Computed values

[PET-OMat-S (machine-learned potential)] NbReS₂Se₂ (P3m1, #156) (remark: doubtful: it includes the strain energy of another functional's geometry): heat of formation = -0.54 eV/atom
[DFT-PBE] Ba3ZrHf2O9 (P4/mmm) (remark: doubtful: it includes the strain energy of another functional's geometry): heat of formation = -3.36 eV/atom
[DFT-r2SCAN] K₆OBr₄ (R3̄c, #167): heat of formation = -1.85 eV/atom
[DFT-r2SCAN] Li2MnF6 (P-3m1) (remark: doubtful: it includes the strain energy of another functional's geometry): heat of formation = -2.92 eV/atom
[DFT-PBE] NbPbS₂ (P6₃/mmc, #194): heat of formation = -0.93 eV/atom
[DFT (LDA)] WGeSiO6 (P2) (remark: doubtful: it includes the strain energy of another functional's geometry): heat of formation = -2.22 eV/atom
[PBE+D3(BJ)] NaSn₂ (I4/mmm, #139): heat of formation = -0.16 eV/atom; vs measured: NaSn2 (phase not stated): formation enthalpy -20 kcal/mol (298 K)
[DFT-PBEsol] NaLiTe₂ (P6₃/mmc, #194): heat of formation = -0.65 eV/atom
[DFT (LDA)] ZrTaSiGe (Pmm2) (remark: doubtful: it includes the strain energy of another functional's geometry): heat of formation = -0.40 eV/atom
[SevenNet-0 (machine-learned potential)] FePb₃S₄ (Cmmm, #65): heat of formation = -0.33 eV/atom
[DFT-PBE] AgNaBr2 (R-3m) (remark: doubtful: it includes the strain energy of another functional's geometry): heat of formation = -1.00 eV/atom
[PBE+D3(BJ)] Zr2Pd3AlCl2 (I-4m2): heat of formation = -0.89 eV/atom
[DFT-PBE] LaYAl2O6 (R32): heat of formation = -3.30 eV/atom
[DFT-PBEsol] Mn₂Co₃Ni₃ (P4̄m2, #115): heat of formation = 0.00 eV/atom
[PET-OMAD-S (machine-learned potential)] La₅Sb₃ (P6₃/mcm, #193): heat of formation = -0.97 eV/atom; vs measured: formation enthalpy -853.7 kJ/mol, or -1.106 eV/atom (300 K, direct-reaction isoperibol calorimetry)
[DFT-PBEsol] Si₃C₂Ge (P3m1, #156): heat of formation = 0.17 eV/atom
[PET-OMAD-S (machine-learned potential)] AuSn₃ (Pm3̄m, #221): heat of formation = 0.02 eV/atom
[DFT-PBE] NaLaSn2O6 (Pmm2) (remark: doubtful: it includes the strain energy of another functional's geometry): heat of formation = -2.05 eV/atom
[WC] SnSi7C8 (P3m1) (remark: doubtful: it includes the strain energy of another functional's geometry): heat of formation = -0.06 eV/atom
[DFT-PBE] ZrSn₃Se₈ (R3̄m, #166) (remark: doubtful: it includes the strain energy of another functional's geometry): heat of formation = -0.49 eV/atom
[DFT (LDA)] HfZr₂SiO₈ (Amm2, #38) (remark: doubtful: it includes the strain energy of another functional's geometry): heat of formation = -3.51 eV/atom
[PBE+D3(BJ)] GeMoN₂F₄ (Amm2, #38): heat of formation = -1.44 eV/atom
[SevenNet-0 (machine-learned potential)] Rb₃TaNb₂O₉ (Cm, #8): heat of formation = -2.47 eV/atom
[PBE+U] layered Li₂MnO₃ (C2/m, #12): heat of formation = -2.20 eV/atom; vs measured: formation enthalpy -1230 kJ/mol (powder, quoted experimental value)